Computed values

formula & space group & case & method & remark & result & experiment \\
\hline
monoclinic ordered Ge₁₃Te₁.₅Se₀.₅ & Pm & - & DFT-HSE06 & - & theoretical E_gap 0.09 eV & - \\
CdF2·2H2O & I-4m2 & - & r²SCAN+D4 & - & total magnetic moment per atom 0.00 Bohr magnetons per atom & - \\
orthorhombic MgB₂C₂ & Pbcn & (100)-oriented surface & RPBE & - & energy of carbon adsorption with the revised Perdew–Burke–Ernzerhof (RPBE) functional 3.69 eV & - \\
tetragonal AlMgNa₂Ge₂ & P4̄m2 & - & DFT-r2SCAN & - & formation energy per atom -0.24 eV/atom & - \\
VO2 & C2/c & - & r²SCAN+U & - & bulk modulus 102 GPa & VO2 (monoclinic M1, P21/c): bulk modulus = 194 GPa (single crystal, 300 K, single-crystal XRD equation of state) \\
monoclinic La₁₄Na₂Ge₇Te₈ & C2/m & - & DFT-r2SCAN & - & formation energy per atom -1.34 eV/atom & - \\
monoclinic ordered Ba₁.₅Sr₀.₅Ge & P2₁/m & (100)-oriented surface & DFT-r2SCAN & on (100), N next to Ba and Sr, H to Ba, Ge and Sr & Ea(NH₃* dissociation, r2SCAN) 0.57 eV; r2SCAN transition-state energy for NH₃ dissociation -0.01 eV & - \\
tetragonal Ru₄Ca₃Si₄ & I4/mmm & - & DFT-r2SCAN & - & surface energy weighted by Wulff facet area fractions 0.91 J/m2; area fraction of the dominant facet family in the Wulff shape 64 %; flatness of the Wulff construction 3.67; elongation ratio of the Wulff shape 1; sphericity Ψ of the equilibrium particle shape 0.69; ΔEf (5 nm particle) -0.566 eV/atom & - \\
hexagonal Al₉Nb₂Zr₄Mg₂Sc₂ & P6̄m2 & - & DFT-r2SCAN & - & formation energy per atom -0.44 eV/atom & - \\
rhombohedral Ni₂CuS₃ & R3m & - & DFT-r2SCAN & - & cell volume per atom 14.9 Å^3/atom & - \\
tetragonal ZrMnLi₂O₄ & I4̄m2 & - & r²SCAN+U & - & total magnetic moment per atom 0.00 Bohr magnetons per atom & - \\
tetragonal NbZr₂MgCN₃ & P4/mmm & - & a learned potential, on a structure that the potential relaxed and DFT didn't & - & MLIP-relaxed volume (no DFT relaxation) 11.32 Å^3/atom; MLIP formation energy (MLIP-relaxed structure, no DFT relaxation) -1.376 eV/atom; ML-potential decomposition energy (negative if stable, structure relaxed by the potential and not by DFT) 65 meV per atom & - \\